Computed values

Q: What does DFT-PBE give for Sc₂VIr₅C₂ (P4/mbm, no. 127)?
A: The volume is 13 Å^3/atom.

Experimentally, YNbO4 (C2/c) has a volume of 12.22 Å³/atom (diffraction).
Task: estimate the DFT-r2SCAN result for monoclinic YNbO₄.
Answer: volume 12 Å^3/atom

Task: estimate the DFT (LDA) result for Zn4Se3Te (Cm).
Answer: volume 23 Å^3/atom

Experiment gives unstrained Na3SbO4 (P2/c) a volume of 12.21 Å³/atom (diffraction).
Task: estimate the DFT-r2SCAN result for Na₃SbO₄ (P4̄3n, no. 218) ((111) in-plane biaxial strain of -2%).
Answer: volume 15 Å^3/atom

Q: What does DFT-PBEsol give for Mo2GeC (P-4m2)?
A: The volume is 16 Å^3/atom.

Q: What does DFT-PBEsol give for Cd6S4SeTe (P3m1)?
A: The volume is 27 Å^3/atom.

In experiments on Ir (Fm-3m), the volume is 14.15 Å³/atom (diffraction).
Task: estimate the DFT-PBE result for fcc Ir (Fm3̄m, no. 225).
Answer: volume 14 Å^3/atom

Experiment gives Al (Fm-3m) a volume of 16.41 Å³/atom (diffraction).
Task: estimate the PW91 result for face-centered cubic Al.
Answer: volume 17 Å^3/atom

Q: What does PET-MAD-S 1.6 (machine-learned potential) give for TaS (Pnma, no. 62)?
A: The volume is 16 Å^3/atom.

Task: estimate the MACE-MPA-0 (machine-learned potential) result for Al₂MnNi (P4/mmm, no. 123) ((100) in-plane biaxial strain of -3%).
Answer: volume 12 Å^3/atom

Task: estimate the PET-OMat-S (machine-learned potential) result for ordered InTe₀.₅Se₀.₂₅S₀.₂₅ (Cm, no. 8).
Answer: volume 31 Å^3/atom

Task: estimate the EAM (force field) result for TiWCu₂ (P4mm, no. 99) (remark: doubtful: it relaxed to a cell whose proportions differ from the given one's by over 8%).
Answer: volume 15 Å^3/atom

Q: What does DFT-PBEsol give for ordered HgS₀.₂₅Se₀.₂₅Te₀.₅ (P3m1, no. 156)?
A: The volume is 31 Å^3/atom.

Task: estimate the PET-MAD-S 1.6 (machine-learned potential) result for ordered Ta₀.₅Nb₀.₅As₀.₂₅P₀.₇₅ (Cm, no. 8) ((010) in-plane biaxial strain of -1.2%).
Answer: volume 16 Å^3/atom

Task: estimate the MACE-MPA-0 (machine-learned potential) result for MnCoPdNi (Pmmm).
Answer: volume 13 Å^3/atom

Q: What does DFT-PBE give for ordered In₀.₅Sc₀.₂₅Al₀.₂₅N (Cm, no. 8)?
A: The volume is 14 Å^3/atom.

Task: estimate the PET-MAD-S 1.6 (machine-learned potential) result for Na₂SrPbS₄ (I4̄2m, no. 121).
Answer: volume 26 Å^3/atom

Measurements on unstrained VC (Fm-3m) find a volume of 9.14 Å³/atom (diffraction).
Task: estimate the SCAN result for rock-salt VC (Fm-3m) (-2% biaxial strain in the (001) plane).
Answer: volume 9 Å^3/atom

Q: What does DFT-PBEsol give for ordered Sr₀.₅Ca₀.₅ (R3̄m, no. 166)?
A: The volume is 46 Å^3/atom.

Q: What does CHGNet 0.3.0 (machine-learned potential) give for Y₃GaN₄ (Cmmm, no. 65)?
A: The volume is 14 Å^3/atom.

When MgTiO3 (R-3) is measured, the volume is 10.26 Å³/atom (diffraction).
Q: What does AM05 give for MgTiO₃ (P4mm, no. 99)?
A: The volume is 12 Å^3/atom.

Q: What does SevenNet-0 (machine-learned potential) give for CuAlCr₄S₈ (F4̄3m, no. 216) (under 9 GPa)?
A: The volume is 16 Å^3/atom.

Q: What does revPBE give for Sr₃VO₄ (Pm3̄m, no. 221)?
A: The volume is 16 Å^3/atom.

Q: What does DFT-PBEsol give for YSc₄InN₆ (Cm, no. 8) ((100) in-plane biaxial strain of +1%)?
A: The volume is 12 Å^3/atom.